Computed values

r²SCAN with independent particles and HSE06's gap gives Bi3SbTe6 (space group R3m) a difference in optical absorption threshold between polarizations of 0.03 eV, a high-frequency dielectric constant ε∞ in the independent-particle approximation of 22.39, a maximum theoretical power conversion efficiency (PCE) of a solar absorber layer 500 nm thick of 27.5 % and a linear absorption coefficient at a wavelength of 589 nm of 67.11 per μm.
r²SCAN with independent particles and HSE06's gap predicts that chalcopyrite MgSiAs2 has a difference in optical absorption threshold between polarizations of 0.25 eV, a high-frequency dielectric constant ε∞ in the independent-particle approximation of 8.58, a maximum theoretical power conversion efficiency (PCE) of a solar absorber layer 500 nm thick of 6.7 % and a linear absorption coefficient at a wavelength of 589 nm of 0.01 per μm.
r²SCAN with independent particles and HSE06's gap gives rutile GeO2 (space group P4_2/mnm) (gap: HSE06, wavelength: 589, thickness: 500) a difference in optical absorption threshold between polarizations of 0.93 eV, a linear absorption coefficient at a wavelength of 589 nm of 0.00 per μm, a maximum theoretical power conversion efficiency (PCE) of a solar absorber layer 500 nm thick of 0.0 %, a high-frequency dielectric constant ε∞ in the independent-particle approximation of 3.65 and a Vd of 52.8. Experimentally, it has an electronic permittivity of 4.4 (along c).
r²SCAN with independent particles and r²SCANh's gap gives AgBiW2O8 (space group C2/m) (gap: own, wavelength: 589, thickness: 500) a difference in optical absorption threshold between polarizations of 0.15 eV, a linear absorption coefficient at a wavelength of 589 nm of 0.00 per μm, a maximum theoretical power conversion efficiency (PCE) of a solar absorber layer 500 nm thick of 0.2 %, a high-frequency dielectric constant ε∞ in the independent-particle approximation of 5.19 and a Vd of 20.3.
r²SCAN with independent particles and HSE06's gap predicts that tetragonal Sr2MgWO6 (gap: HSE06, wavelength: 532, thickness: 500) has a difference in optical absorption threshold between polarizations of 0.01 eV, a linear absorption coefficient at a wavelength of 532 nm of 0.00 per μm, a maximum theoretical power conversion efficiency (PCE) of a solar absorber layer 500 nm thick of 0.0 %, a high-frequency dielectric constant ε∞ in the independent-particle approximation of 4.13 and a Vd of 27.6.
r²SCAN with independent particles and HSE06's gap gives LaBN2 (space group P-1) (gap: HSE06, wavelength: 589, thickness: 500) a difference in optical absorption threshold between polarizations of 0.18 eV, a linear absorption coefficient at a wavelength of 589 nm of 0.00 per μm, a maximum theoretical power conversion efficiency (PCE) of a solar absorber layer 500 nm thick of 1.2 %, a high-frequency dielectric constant ε∞ in the independent-particle approximation of 5.77 and a Vd of 17.3.
r²SCAN with independent particles and HSE06's gap predicts that K2CuSb (space group Cmcm) (gap: HSE06, wavelength: 589, thickness: 500) has a difference in optical absorption threshold between polarizations of 0.38 eV, a linear absorption coefficient at a wavelength of 589 nm of 0.52 per μm, a maximum theoretical power conversion efficiency (PCE) of a solar absorber layer 500 nm thick of 15.3 % and a high-frequency dielectric constant ε∞ in the independent-particle approximation of 6.35.
r²SCAN with independent particles and HSE06's gap gives Li2SrGeTe4 (space group I-42m) (gap: HSE06, wavelength: 589, thickness: 500) a difference in optical absorption threshold between polarizations of 0.01 eV, a linear absorption coefficient at a wavelength of 589 nm of 1.14 per μm, a maximum theoretical power conversion efficiency (PCE) of a solar absorber layer 500 nm thick of 8.8 % and a high-frequency dielectric constant ε∞ in the independent-particle approximation of 6.87.
r²SCAN+U with independent particles and r²SCAN+U's gap predicts that Cu4Mg2V6O21 (space group P1) has a difference in optical absorption threshold between polarizations of 0.08 eV, a high-frequency dielectric constant ε∞ in the independent-particle approximation of 4.72, a linear absorption coefficient at a wavelength of 589 nm of 0.02 per μm and a maximum theoretical power conversion efficiency (PCE) of a solar absorber layer 50 nm thick of 5.4 %.
r²SCAN with independent particles and HSE06's gap predicts that CuIn3Se5 (space group P1) has a difference in optical absorption threshold between polarizations of 0.24 eV, a high-frequency dielectric constant ε∞ in the independent-particle approximation of 7.71, a maximum theoretical power conversion efficiency (PCE) of a solar absorber layer 500 nm thick of 30.5 % and a linear absorption coefficient at a wavelength of 589 nm of 6.06 per μm.
r²SCAN with independent particles and G0W0's gap predicts that AuInSe2 (space group I-42m) (gap: G0W0, wavelength: 248, thickness: 500) has a difference in optical absorption threshold between polarizations of 0.20 eV, a linear absorption coefficient at a wavelength of 248 nm of 108.44 per μm, a maximum theoretical power conversion efficiency (PCE) of a solar absorber layer 500 nm thick of 4.2 %, a high-frequency dielectric constant ε∞ in the independent-particle approximation of 6.86 and a Vd of 9.8.
r²SCAN with independent particles and r²SCAN's gap gives CuAlGeS4 (space group I-4) (gap: own, wavelength: 193, thickness: 500) a difference in optical absorption threshold between polarizations of 0.02 eV, a linear absorption coefficient at a wavelength of 193 nm of 92.06 per μm, a maximum theoretical power conversion efficiency (PCE) of a solar absorber layer 500 nm thick of 14.2 % and a high-frequency dielectric constant ε∞ in the independent-particle approximation of 6.60.
r²SCAN+rVV10 with independent particles and HSE06's gap predicts that InGaSe3 (space group P61) has a difference in optical absorption threshold between polarizations of 0.08 eV, a high-frequency dielectric constant ε∞ in the independent-particle approximation of 6.92, a maximum theoretical power conversion efficiency (PCE) of a solar absorber layer 500 nm thick of 13.3 % and a linear absorption coefficient at a wavelength of 589 nm of 0.00 per μm.
r²SCAN with independent particles and HSEsol's gap predicts that Ba2CdAsP (space group Cmc2_1) (gap: own, wavelength: 589, thickness: 500) has a difference in optical absorption threshold between polarizations of 0.17 eV, a linear absorption coefficient at a wavelength of 589 nm of 8.92 per μm, a maximum theoretical power conversion efficiency (PCE) of a solar absorber layer 500 nm thick of 25.0 % and a high-frequency dielectric constant ε∞ in the independent-particle approximation of 9.22.
r²SCAN with independent particles and HSE06's gap predicts that BaY2O4 (space group Pnma) (gap: HSE06, wavelength: 589, thickness: 500) has a difference in optical absorption threshold between polarizations of 0.17 eV, a linear absorption coefficient at a wavelength of 589 nm of 0.00 per μm, a maximum theoretical power conversion efficiency (PCE) of a solar absorber layer 500 nm thick of 0.0 %, a high-frequency dielectric constant ε∞ in the independent-particle approximation of 3.78 and a Vd of 42.9.
r²SCAN with independent particles and HSE06's gap gives Ba2HfTiO6 (space group P4/mmm) (gap: HSE06, wavelength: 193, thickness: 500) a difference in optical absorption threshold between polarizations of 0.06 eV, a linear absorption coefficient at a wavelength of 193 nm of 39.59 per μm, a maximum theoretical power conversion efficiency (PCE) of a solar absorber layer 500 nm thick of 0.0 %, a high-frequency dielectric constant ε∞ in the independent-particle approximation of 4.60 and a Vd of 24.8.
r²SCAN+U with independent particles and r²SCAN+U's gap predicts that Ca2TiWO6 (space group P2_1/c) has a difference in optical absorption threshold between polarizations of 0.08 eV, a high-frequency dielectric constant ε∞ in the independent-particle approximation of 6.74 and a linear absorption coefficient at a wavelength of 589 nm of 43.10 per μm.
r²SCAN with independent particles and HSE06's gap gives 2H-WTe2 (space group P63/mmc) a difference in optical absorption threshold between polarizations of 0.35 eV, a high-frequency dielectric constant ε∞ in the independent-particle approximation of 14.54, a maximum theoretical power conversion efficiency (PCE) of a solar absorber layer 500 nm thick of 25.2 % and a linear absorption coefficient at a wavelength of 589 nm of 24.13 per μm.
r²SCAN+rVV10 with independent particles and HSE06's gap gives InSbSe (space group Pm) a difference in optical absorption threshold between polarizations of 0.58 eV, a high-frequency dielectric constant ε∞ in the independent-particle approximation of 8.52, a maximum theoretical power conversion efficiency (PCE) of a solar absorber layer 500 nm thick of 18.8 % and a linear absorption coefficient at a wavelength of 589 nm of 2.07 per μm.
r²SCAN with independent particles and HSE06's gap gives OsAl2 (space group I4/mmm) a difference in optical absorption threshold between polarizations of 0.07 eV, a high-frequency dielectric constant ε∞ in the independent-particle approximation of 13.35, a maximum theoretical power conversion efficiency (PCE) of a solar absorber layer 500 nm thick of 6.4 % and a linear absorption coefficient at a wavelength of 589 nm of 0.00 per μm.
r²SCAN with independent particles and HSE06's gap gives Ag2CdSiTe4 (space group I-42m) a difference in optical absorption threshold between polarizations of 0.25 eV, a high-frequency dielectric constant ε∞ in the independent-particle approximation of 8.57, a maximum theoretical power conversion efficiency (PCE) of a solar absorber layer 500 nm thick of 29.7 % and a linear absorption coefficient at a wavelength of 589 nm of 9.57 per μm.
r²SCAN with independent particles and HSE06's gap gives AgZn2InTe4 (space group I-42m) a difference in optical absorption threshold between polarizations of 0.09 eV, a high-frequency dielectric constant ε∞ in the independent-particle approximation of 8.04, a maximum theoretical power conversion efficiency (PCE) of a solar absorber layer 500 nm thick of 27.0 % and a linear absorption coefficient at a wavelength of 589 nm of 4.00 per μm.
r²SCAN+rVV10 with independent particles and HSE06's gap gives K2AgRhI6 (space group P-3m1) a difference in optical absorption threshold between polarizations of 0.51 eV, a high-frequency dielectric constant ε∞ in the independent-particle approximation of 4.97, a maximum theoretical power conversion efficiency (PCE) of a solar absorber layer 500 nm thick of 22.9 % and a linear absorption coefficient at a wavelength of 589 nm of 2.89 per μm.
r²SCAN with independent particles and HSE06's gap gives Ca3Ru2O9 (space group P-1) a difference in optical absorption threshold between polarizations of 0.08 eV, a high-frequency dielectric constant ε∞ in the independent-particle approximation of 5.60, a maximum theoretical power conversion efficiency (PCE) of a solar absorber layer 30 nm thick of 9.5 % and a linear absorption coefficient at a wavelength of 589 nm of 9.61 per μm.
r²SCAN with independent particles and HSE06's gap predicts that Sb2TeSe2 (space group R3m) has a difference in optical absorption threshold between polarizations of 0.02 eV, a high-frequency dielectric constant ε∞ in the independent-particle approximation of 35.79, a maximum theoretical power conversion efficiency (PCE) of a solar absorber layer 500 nm thick of 12.0 % and a linear absorption coefficient at a wavelength of 589 nm of 91.65 per μm.
r²SCAN with independent particles and r²SCANh's gap predicts that Ba4Ta2O9 (space group P63/m) (gap: own, wavelength: 589, thickness: 500) has a difference in optical absorption threshold between polarizations of 0.25 eV, a linear absorption coefficient at a wavelength of 589 nm of 0.00 per μm, a maximum theoretical power conversion efficiency (PCE) of a solar absorber layer 500 nm thick of 0.0 %, a high-frequency dielectric constant ε∞ in the independent-particle approximation of 3.67 and a Vd of 37.9.
r²SCAN+rVV10 with independent particles and HSE06's gap gives ordered In0.5Al0.5Sb (space group P-4m2) a difference in optical absorption threshold between polarizations of 0.18 eV, a high-frequency dielectric constant ε∞ in the independent-particle approximation of 11.47, a maximum theoretical power conversion efficiency (PCE) of a solar absorber layer 500 nm thick of 29.6 % and a linear absorption coefficient at a wavelength of 589 nm of 7.70 per μm.
r²SCAN with independent particles and G0W0's gap gives Ga4GeSb2Se (space group I-4) a difference in optical absorption threshold between polarizations of 0.16 eV, a high-frequency dielectric constant ε∞ in the independent-particle approximation of 13.04, a maximum theoretical power conversion efficiency (PCE) of a solar absorber layer 30 nm thick of 9.0 % and a linear absorption coefficient at a wavelength of 589 nm of 24.27 per μm.
r²SCAN with independent particles and HSE06's gap gives La3GaSe6 (space group Cmc2_1) a difference in optical absorption threshold between polarizations of 0.08 eV, a high-frequency dielectric constant ε∞ in the independent-particle approximation of 6.53, a maximum theoretical power conversion efficiency (PCE) of a solar absorber layer 500 nm thick of 8.1 % and a linear absorption coefficient at a wavelength of 589 nm of 0.00 per μm.
r²SCAN+rVV10 with independent particles and HSE06's gap predicts that DySb3S6 (space group P21/m) has a difference in optical absorption threshold between polarizations of 0.22 eV, a high-frequency dielectric constant ε∞ in the independent-particle approximation of 9.11 and a linear absorption coefficient at a wavelength of 589 nm of 1.70 per μm.
r²SCAN with independent particles and G0W0's gap predicts that Mg3HgTe4 (space group P-43m) has a difference in optical absorption threshold between polarizations of 0.00 eV, a high-frequency dielectric constant ε∞ in the independent-particle approximation of 5.71, a maximum theoretical power conversion efficiency (PCE) of a solar absorber layer 30 nm thick of 4.06 % and a linear absorption coefficient at a wavelength of 589 nm of 0.00 per μm.
r²SCAN with independent particles and HSE06's gap gives BaAl2Sb2O7 (space group R32) (gap: HSE06, wavelength: 589, thickness: 500) a difference in optical absorption threshold between polarizations of 0.23 eV, a linear absorption coefficient at a wavelength of 589 nm of 0.00 per μm, a maximum theoretical power conversion efficiency (PCE) of a solar absorber layer 500 nm thick of 0.0 %, a high-frequency dielectric constant ε∞ in the independent-particle approximation of 3.26 and a Vd of 26.6.